Calculated properties

When Rb<sub>2</sub>TlScCl<sub>6</sub> (rubidium thallium scandium chloride) (P4/mmm, No. 123) is calculated with rev-vdW-DF2, the volume is 32.7 Å³ per atom.
When the W-Mo compound W<sub>3</sub>Mo<sub>4</sub> (I4/mmm, No. 139) is calculated with DFT-HSE06, the volume is 15.6 Å³ per atom.
We ran optPBE-vdW on SnY<sub>4</sub>S<sub>7</sub> (tin yttrium sulfide) (P-3m1, No. 164) (at 0.5 gigapascals) and found that its volume is 25.6 Å³ per atom.
We ran DFT-r2SCAN on the Co-Ni-Al compound CoNiAl (P3m1, No. 156) (remark: doubtful) and found that its volume is 12.0 Å³ per atom.
When Hf<sub>3</sub>Si<sub>3</sub>N<sub>8</sub> (R3, No. 146) (biaxial ε<sub>∥</sub> = +4.5%, (0001) plane) is calculated with PET-OMAD-S (machine-learned potential), the volume is 12.3 Å³ per atom.
As measured, Ni2P (P-62m) has a volume of 11.17 Å³/atom (diffraction). We ran DFT-PBEsol on Ni2P (I4/mcm) and found that its volume is 11.3 Å³ per atom.
When the Ni-Pd-Sn compound NiPdSn<sub>2</sub> (P2<sub>1</sub>/m, No. 11) is calculated with DFT-PBEsol, the volume is 17.4 Å³ per atom.
We ran DFT-r2SCAN on ZrPt7 (Fm-3m) (+3% uniaxial strain along [111]) and found that its volume is 16.0 Å³ per atom.
When the Ta-Nb compound Ta<sub>2</sub>Nb<sub>9</sub> (C2/m, No. 12) (uniaxially strained by +3% along [001]) is calculated with DFT-PBEsol, the volume is 17.6 Å³ per atom.
We ran DFT-PBEsol on NbNi7 (P-6m2) and found that its volume is 11.1 Å³ per atom.
When KLaSn<sub>2</sub>O<sub>6</sub> (potassium lanthanum tin oxide) (P4/mmm, No. 123) (uniaxially strained by -1.2% along [100]) is calculated with SCAN, the volume is 13.3 Å³ per atom.
We ran DFT-PBEsol on the Cd-Au-Zn compound CdAu<sub>5</sub>Zn<sub>2</sub> (I4/mmm, No. 139) and found that its volume is 16.6 Å³ per atom.